We ran DFT-r2SCAN on TiW2Re in No. 71 and found that its modulus of rigidity (G) is 132 GPa and its elastic modulus is 342 GPa.
When FeGa2F9 in No. 165 is calculated with r2SCAN+rVV10, the total magnetic moment per atom is 0.00 Bohr magnetons per atom.
When Ag2BeSiS4 in I-4 is calculated with DFT-HSE06, the computed minimum direct band gap is 3.52 eV and the computed E_gap with SO coupling is 3.37 eV.
We ran DFT-r2SCAN on Ni2SbTe in No. 187 and found that its modulus of rigidity (G) is 48 GPa and its elastic modulus is 126 GPa.
We ran GW (G₀W₀@r2SCAN) on Ba2Zr3S8 in No. 12 (start: r²SCAN) and found that its computed energy band gap is 2.72 eV.
When the (001) surface of Eu2Si in Pnma is calculated with RPBE, the Ead of N using RPBE is -1.14 eV.
When the InAsTe (001) surface in No. 62 is calculated with r2SCAN+rVV10, the ionization potential is 5.26 eV.
When Bi4CdTe7 in No. 164 is calculated with HSE06+D3, the computed energy band gap is 0.58 eV.
When Ag2CdGaSe4 in No. 31 is calculated with r2SCAN+rVV10, the bulk modulus K is 54 GPa.
Experiment gives Zr3N4 (Pnma) a band gap of 1.8 eV (optical absorption). We ran evGW0 on Zr3N4 in Pnma and found that its computed energy band gap is 1.99 eV.
When AgIn8As7S32 in No. 1 is calculated with r2SCAN+rVV10, the heat of formation is -0.23 eV per atom.
When Pr24Mg7Nb in No. 123 is calculated with DFT-r2SCAN (remark: 4f moments left out; the magnetic order is undecided), the total magnetic moment per atom is 0.00 Bohr magnetons per atom.
When I-copper tungsten selenide is calculated with r2SCAN+rVV10, the average volume per atom is 23.5 A^3/atom.
We ran an optimally tuned hybrid (PBE-based) on PaSbO5 in No. 51 and found that its optimally tuned short-range exact-exchange fraction is 27.3 % and its ⟨r²⟩ − ⟨r⟩² of the Wannier function used for tuning is 0.86 Å².
We ran DFT-PBEsol on SrCuBi in P63/mmc and found that its average volume per atom is 26.7 A^3/atom.
We ran DFT-r2SCAN on HfZr2Ir3 in No. 71 and found that its computed energy band gap is 0.00 eV.